Simulation summary

K5 La1 O4 [Immm]; r2SCAN shifted to the HSE06 gap; refractive index in the long-wavelength limit: 1.76; electronic dielectric constant: 3.11; refractive index at 589 nm: 1.83; birefringence in the long-wavelength limit: 0.030; optical anisotropy Δn (589 nm): 0.038; Abbe no.: 14
FrRbAt2O6 [Pm]; r2SCAN shifted to the HSE06 gap + SOC; refractive index in the long-wavelength limit: 2.17; electronic dielectric constant: 4.71; refractive index at 589 nm: 2.40; birefringence in the long-wavelength limit: 0.160; optical anisotropy Δn (589 nm): 0.285; direct absorption edge (α = 1 μm⁻¹): 2.11 eV
Ag1 Be2 F6 Rb1 [C2/c]; r2SCAN shifted to the HSE06 gap; refractive index in the long-wavelength limit: 1.45; electronic dielectric constant: 2.09; refractive index at 589 nm: 1.45; birefringence in the long-wavelength limit: 0.013; optical anisotropy Δn (589 nm): 0.013; Abbe no.: 93
β-Li5AlO4; r2SCAN shifted to the HSE06 gap; refractive index in the long-wavelength limit: 1.60; electronic dielectric constant: 2.55; refractive index at 589 nm: 1.61; birefringence in the long-wavelength limit: 0.026; optical anisotropy Δn (589 nm): 0.028; Abbe no.: 57
PdP2O6 [Pmna]; r2SCAN shifted to the HSE06 gap; refractive index in the long-wavelength limit: 1.70; electronic dielectric constant: 2.87; refractive index at 589 nm: 1.72; birefringence in the long-wavelength limit: 0.110; optical anisotropy Δn (589 nm): 0.122; Abbe no.: 44
CaLaFeSnO6 [Pc]; r2SCAN+U shifted to the HSE06 gap; refractive index in the long-wavelength limit: 2.06; electronic dielectric constant: 4.25; refractive index at 589 nm: 2.12; birefringence in the long-wavelength limit: 0.019; optical anisotropy Δn (589 nm): 0.020; Abbe no.: 25
Ba6Cu3N5 [P42mc]; r2SCAN shifted to the HSE06 gap; refractive index in the long-wavelength limit: 2.67; electronic dielectric constant: 7.14; refractive index at 589 nm: 3.29; birefringence in the long-wavelength limit: 0.064; optical anisotropy Δn (589 nm): 0.168; direct absorption edge (α = 1 μm⁻¹): 1.83 eV
Al2 Cu1 O4 [I4_1/amd]; r2SCAN shifted to the HSE06 gap; refractive index in the long-wavelength limit: 1.87; electronic dielectric constant: 3.51; refractive index at 589 nm: 1.95; birefringence in the long-wavelength limit: 0.023; optical anisotropy Δn (589 nm): 0.050; Abbe no.: 12
Ca2MgV2O8·2H2O [P-1]; r2SCAN shifted to the HSE06 gap; refractive index in the long-wavelength limit: 1.87; electronic dielectric constant: 3.51; refractive index at 589 nm: 1.91; birefringence in the long-wavelength limit: 0.062; optical anisotropy Δn (589 nm): 0.067; Abbe no.: 33
C17H16N2S [P-1]; r2SCAN+rVV10 shifted to the HSE06 gap; refractive index in the long-wavelength limit: 2.13; electronic dielectric constant: 4.55; birefringence in the long-wavelength limit: 1.201; direct absorption edge (α = 1 μm⁻¹): 2.17 eV; computed onset–gap separation (E_onset − E_gap): 0.01 eV; direct absorption edge (α = 10 μm⁻¹): 2.17 eV
Ag3 La3 Sb4 [I-43d]; r2SCAN+rVV10 shifted to the HSE06 gap; refractive index in the long-wavelength limit: 4.37; electronic dielectric constant: 19.1; refractive index at 589 nm: 4.36; direct absorption edge (α = 1 μm⁻¹): 1.03 eV; computed onset–gap separation (E_onset − E_gap): 0.21 eV; direct absorption edge (α = 10 μm⁻¹): 1.49 eV
C13H15NO2 [P-1]; r2SCAN+rVV10 shifted to the HSE06 gap; refractive index in the long-wavelength limit: 1.78; electronic dielectric constant: 3.18; refractive index at 589 nm: 1.84; birefringence in the long-wavelength limit: 0.324; optical anisotropy Δn (589 nm): 0.388; Abbe no.: 18
Ag2WO4 [Pnnm]; r2SCAN shifted to the HSE06 gap; refractive index in the long-wavelength limit: 2.28; electronic dielectric constant: 5.21; refractive index at 589 nm: 2.38; birefringence in the long-wavelength limit: 0.134; optical anisotropy Δn (589 nm): 0.165; Abbe no.: 17
HgNi2Br6 [P-31m]; r2SCAN+U+rVV10 shifted to the HSE06 gap; refractive index in the long-wavelength limit: 2.13; electronic dielectric constant: 4.53; refractive index at 589 nm: 2.22; birefringence in the long-wavelength limit: 0.084; optical anisotropy Δn (589 nm): 0.099; Abbe no.: 16
Ac2 Pu1 Rb3 Te6 [C2/m]; r2SCAN+rVV10 shifted to the HSE06 gap; refractive index in the long-wavelength limit: 2.24; electronic dielectric constant: 5.01; refractive index at 589 nm: 2.38; birefringence in the long-wavelength limit: 0.125; optical anisotropy Δn (589 nm): 0.183; direct absorption edge (α = 1 μm⁻¹): 2.49 eV
Al2 O8 Si2 Sr1 [P-3c1]; r2SCAN shifted to the HSE06 gap; refractive index in the long-wavelength limit: 1.55; electronic dielectric constant: 2.41; refractive index at 589 nm: 1.56; birefringence in the long-wavelength limit: 0.006; optical anisotropy Δn (589 nm): 0.006; Abbe no.: 76 [lab value: Al2 O8 Si2 Sr1 (phase not stated): refractive index 1.574 (at 589 nm, least principal value, synthetic fibres, feldspar structure uncertain)]
NaPdPtO4 [Imma]; r2SCAN shifted to the HSE06 gap; refractive index in the long-wavelength limit: 2.50; electronic dielectric constant: 6.25; refractive index at 589 nm: 2.91; birefringence in the long-wavelength limit: 0.143; optical anisotropy Δn (589 nm): 0.481; direct absorption edge (α = 1 μm⁻¹): 2.27 eV
2H-MoSe2; r2SCAN+rVV10 shifted to the HSE06 gap; refractive index in the long-wavelength limit: 3.58; electronic dielectric constant: 12.8; refractive index at 589 nm: 4.31; birefringence in the long-wavelength limit: 0.778; optical anisotropy Δn (589 nm): 1.334; direct absorption edge (α = 1 μm⁻¹): 1.87 eV [lab value: refractive index 4.22, electronic permittivity 17.1 (2H, in the basal plane, infrared reflectivity), size of the birefringence 1.44 (layered, uniaxial, at 1550 nm, optically negative, spectroscopic ellipsometry)]
Cu2 N4 Sr5 [P4/ncc]; r2SCAN shifted to the HSE06 gap; refractive index in the long-wavelength limit: 2.74; electronic dielectric constant: 7.51; refractive index at 589 nm: 2.64; birefringence in the long-wavelength limit: 0.058; optical anisotropy Δn (589 nm): 0.933; direct absorption edge (α = 1 μm⁻¹): 0.81 eV
Li2PtO3 [C2/m]; r2SCAN shifted to the HSE06 gap; refractive index in the long-wavelength limit: 2.24; electronic dielectric constant: 5.04; refractive index at 589 nm: 2.32; birefringence in the long-wavelength limit: 0.158; optical anisotropy Δn (589 nm): 0.179; Abbe no.: 21
NaMg2MnBr8 [P2/m]; r2SCAN+U+rVV10 shifted to the HSE06 gap; refractive index in the long-wavelength limit: 2.21; electronic dielectric constant: 4.90; refractive index at 589 nm: 1.84; birefringence in the long-wavelength limit: 0.550; optical anisotropy Δn (589 nm): 0.217; direct absorption edge (α = 1 μm⁻¹): 1.21 eV
Cs3 P5 S18 Zr2 [Cc]; r2SCAN+rVV10 shifted to the HSE06 gap; refractive index in the long-wavelength limit: 2.19; electronic dielectric constant: 4.78; refractive index at 589 nm: 2.30; birefringence in the long-wavelength limit: 0.114; optical anisotropy Δn (589 nm): 0.151; Abbe no.: 12
Br6 K1 Tl3 [P2_1/c]; r2SCAN+rVV10 shifted to the HSE06 gap; refractive index in the long-wavelength limit: 2.11; electronic dielectric constant: 4.45; refractive index at 589 nm: 2.32; birefringence in the long-wavelength limit: 0.095; optical anisotropy Δn (589 nm): 0.249; direct absorption edge (α = 1 μm⁻¹): 2.31 eV
Br4 Gd1 I2 Na3 [C2]; r2SCAN+rVV10 shifted to the HSE06 gap; refractive index in the long-wavelength limit: 1.76; electronic dielectric constant: 3.10; refractive index at 589 nm: 1.79; birefringence in the long-wavelength limit: 0.022; optical anisotropy Δn (589 nm): 0.026; Abbe no.: 33
Cl6 In1 Pd1 Tl1 [P312]; r2SCAN+rVV10 shifted to the HSE06 gap; refractive index in the long-wavelength limit: 1.93; electronic dielectric constant: 3.74; refractive index at 589 nm: 2.03; birefringence in the long-wavelength limit: 0.010; optical anisotropy Δn (589 nm): 0.036; direct absorption edge (α = 1 μm⁻¹): 2.48 eV
Ag2 Pa1 Rb2 Te4 [C2/m]; r2SCAN+rVV10 shifted to the HSE06 gap; refractive index in the long-wavelength limit: 2.61; electronic dielectric constant: 6.79; refractive index at 589 nm: 2.98; birefringence in the long-wavelength limit: 0.195; optical anisotropy Δn (589 nm): 0.382; direct absorption edge (α = 1 μm⁻¹): 2.00 eV
C8H17N3O4S2 [P2_1]; r2SCAN+rVV10 shifted to the HSE06 gap; refractive index in the long-wavelength limit: 1.63; electronic dielectric constant: 2.65; refractive index at 589 nm: 1.64; birefringence in the long-wavelength limit: 0.063; optical anisotropy Δn (589 nm): 0.068; Abbe no.: 53
Na2SiO2(OH)2·5H2O [P2_1]; r2SCAN+rVV10 shifted to the HSE06 gap; refractive index in the long-wavelength limit: 1.49; electronic dielectric constant: 2.21; refractive index at 589 nm: 1.49; birefringence in the long-wavelength limit: 0.006; optical anisotropy Δn (589 nm): 0.006; Abbe no.: 79 [lab value: Na2SiO3(H2O)6 (α): refractive index 1.495 (at 589 nm, greatest principal value)]
Fr2LiCmBr6 [Fm-3m]; r2SCAN+rVV10 shifted to the HSE06 gap; refractive index in the long-wavelength limit: 1.79; electronic dielectric constant: 3.21; refractive index at 589 nm: 1.82; Abbe no.: 40; direct absorption edge (α = 1 μm⁻¹): 5.41 eV; computed onset–gap separation (E_onset − E_gap): 0.14 eV
Ba1 La1 N7 Si4 [P6_3mc]; r2SCAN shifted to the HSE06 gap; refractive index in the long-wavelength limit: 2.17; electronic dielectric constant: 4.71; refractive index at 589 nm: 2.22; birefringence in the long-wavelength limit: 0.005; optical anisotropy Δn (589 nm): 0.007; Abbe no.: 31
La3 O10 Tc2 [C2/m]; r2SCAN shifted to the HSE06 gap; refractive index in the long-wavelength limit: 2.78; electronic dielectric constant: 7.74; refractive index at 589 nm: 2.57; birefringence in the long-wavelength limit: 0.648; optical anisotropy Δn (589 nm): 0.291; direct absorption edge (α = 1 μm⁻¹): 1.15 eV
O7 P2 Pt1 [P2_1/c]; r2SCAN shifted to the HSE06 gap; refractive index in the long-wavelength limit: 1.90; electronic dielectric constant: 3.62; refractive index at 589 nm: 1.96; birefringence in the long-wavelength limit: 0.091; optical anisotropy Δn (589 nm): 0.113; Abbe no.: 22